Simulation summary

Task: estimate the PBEsol result for AsO6Pb2Ta (space group Amm2) (-1% uniaxial strain along [001]).
Answer: cell parameter a 8.165 angstrom, b-axis length 5.780 angstrom, unit-cell edge length c 6.132 angstrom, density 8.793 g cm⁻³, average distance from each atom to its closest neighbor 1.961 angstrom and shortest As–X distance (X in the first shell) 1.795 angstrom

Task: estimate the WC result for ordered Mg0.75Zn0.25O (space group P4/mmm) (at 10 GPa).
Answer: computed bandgap energy 2.90 eV

Task: estimate the LDA result for FeNi2Se4 (space group Fd-3m).
Answer: enthalpy of formation -0.25 eV per atom

Q: What does PBE give for AgIn4Ni (space group I422) (+1% biaxial strain in the (001) plane)?
A: The perpendicular strain ε_⊥ along the (001) normal is -0.870 %.

Q: What does PBEsol give for Fe2Ni (space group P-3m1) (+1.5% biaxial strain in the (10-10) plane)?
A: The atomic volume is 11.1 Å^3/atom.

Task: estimate the r2SCAN result for AuTe2I (space group Pmma) (+3% biaxial strain in the (010) plane).
Answer: strain energy E_s 9.796 meV atom⁻¹ and mean in-plane normal stress in the tension-positive convention 1.571 GPa

Q: What does PBEsol give for O4TaW (space group P-6m2)?
A: The density of states within about 0.2 eV of the Fermi energy is 0.501 states/eV per atom.

Task: estimate the HSE06@PBE result for GeO6SiZr (space group P2).
Answer: computed bandgap energy 6.36 eV

Task: estimate the HSE06@PBE result for yttrium orthoniobate (YNbO4) (space group P2_1/c) (-1.5% biaxial strain in the (100) plane).
Answer: computed bandgap energy 4.19 eV
When unstrained YNbO4 (monoclinic fergusonite, C2/c) is measured, the band gap is 4.55 eV (powder, UV-vis diffuse reflectance).

Task: estimate the SevenNet-0 (machine-learned potential) result for BaSrZr2O6 (space group Pmm2) (remark: without LO-TO splitting).
Answer: highest-frequency Γ mode without LO–TO splitting 734 cm⁻¹

Q: What does PBEsol give for AsCd (space group Pbca) (+0.8% biaxial strain in the (001) plane)?
A: The d_max from Cd to its first coordination shell is 3.057 angstrom and the perpendicular strain ε_⊥ along the (001) normal is -0.737 %.

Q: What does SevenNet-0+D3(BJ) (machine-learned potential) give for TiGeO4 (space group Pmn21)?
A: The atomic volume is 10.0 Å^3/atom.

Task: estimate the MACE-MPA-0 (machine-learned potential) result for O8ScSi2Ta (space group I-4m2).
Answer: compression modulus 206 GPa

Task: estimate the r2SCAN result for AlGa2InO6 (space group R3) (-0.5% uniaxial strain along [1-100]).
Answer: atomic volume 10.1 Å^3/atom

Task: estimate the r²SCAN+D3(BJ) result for CaSrSn2O6 (space group Amm2) (remark: doubtful: it includes the strain energy of another functional's geometry).
Answer: total energy with respect to the P4/mmm structure -1.62 meV atom⁻¹

Task: estimate the r²SCAN+D3(BJ) result for CuInAsCl (space group R3m).
Answer: mean Fermi velocity ⟨v_F⟩ 3.810 10⁵ m/s

Q: What does PBEsol give for B1 potassium hydride?
A: The ε(0) is 7.8.

Task: estimate the PBEsol+D3(BJ) result for Ag2CdSn (space group P3m1) (+3% biaxial strain in the (10-10) plane).
Answer: density of states within about 0.2 eV of the Fermi energy 0.353 states/eV per atom and mean Fermi velocity ⟨v_F⟩ 9.311 10⁵ m/s

Task: estimate the LDA result for LiNaTe (space group P4/nmm).
Answer: c13 18.37 GPa, c33 44.60 GPa, c44 15.14 GPa, ν_VRH 0.255, speed of sound (longitudinal, polycrystalline) 3.651 km/s and transverse wave speed c_T in a polycrystalline solid 2.093 km/s

Q: What does PBE give for Ti2WRu3 (space group Cmmm) (-1.5% uniaxial strain along [100], other dimensions held)?
A: The density of states within about 0.2 eV of the Fermi energy is 0.987 states/eV per atom, the strain energy E_s is 4.176 meV atom⁻¹ and the applied uniaxial stress (σ > 0 for tension) is -5.544 GPa.

Task: estimate the PBE result for Ge2NiPd (space group Pmn2_1) (+0.5% uniaxial strain along [001]).
Answer: computed bandgap energy 0.00 eV

Q: What does rev-vdW-DF2 give for AlNbRuTi (space group F-43m) (at 10 GPa)?
A: The density of states within about 0.2 eV of the Fermi energy is 1.195 states/eV per atom and the mean Fermi velocity ⟨v_F⟩ is 2.639 10⁵ m/s.

Task: estimate the PBE result for tetragonal perovskite strontium hafnium oxide (-0.8% biaxial strain in the (001) plane).
Answer: cell parameter a 5.733 angstrom, unit-cell edge length c 8.360 angstrom, density 7.594 g cm⁻³, average distance from each atom to its closest neighbor 2.187 angstrom, shortest O–X distance (X in the first shell) 2.075 angstrom and d_max from O to its first coordination shell 2.090 angstrom
Measurements on unstrained SrHfO3 (perovskite) find a density of 7.74 g/cm³ (from unit-cell volume).

Q: What does PET-OMAD-S (machine-learned potential) give for BGaIn2N4 (space group Cm) (at 6 GPa)?
A: The atomic volume is 11.5 Å^3/atom.

Task: estimate the PBE result for HgPbSe2 (space group R-3m).
Answer: enthalpy of formation -0.28 eV per atom

Q: What does r2SCAN give for cubic perovskite BaNbO3 (+1.5% uniaxial strain along [110], other dimensions held)?
A: The density of states within about 0.2 eV of the Fermi energy is 0.256 states/eV per atom, the strain energy E_s is 2.916 meV atom⁻¹ and the applied uniaxial stress (σ > 0 for tension) is 4.423 GPa.

Task: estimate the PBE result for a sheet of SeTaTe (remark: doubtful).
Answer: E_vac − E_F 4.97 eV

Q: What does PBE give for BaSrRuO4 (space group I4mm) (-1.5% biaxial strain in the (001) plane)?
A: The density of states within about 0.2 eV of the Fermi energy is 0.472 states/eV per atom, the strain energy E_s is 5.707 meV atom⁻¹ and the mean in-plane normal stress in the tension-positive convention is -4.115 GPa.

Task: estimate the LDA result for C4Sn3Zr (space group P-43m) (+0.5% uniaxial strain along [001]) (remark: doubtful: it includes the strain energy of another functional's geometry).
Answer: strain energy E_s 0.555 meV atom⁻¹

Q: What does PBE give for InN4Sc2Y (space group I-4m2) (+1.2% biaxial strain in the (110) plane)?
A: The strain energy E_s is 4.085 meV atom⁻¹ and the mean in-plane normal stress in the tension-positive convention is 4.381 GPa.

Q: What does GW (G0W0@PBEsol) give for KLiN2Sn (space group P-4m2) (+1% biaxial strain in the (100) plane)?
A: The computed lowest direct band-gap energy E_dir is 1.317 eV.

Q: What does PET-OMat-S (machine-learned potential) give for O10Ta3V (space group Pm)?
A: The atomic volume is 13.7 Å^3/atom.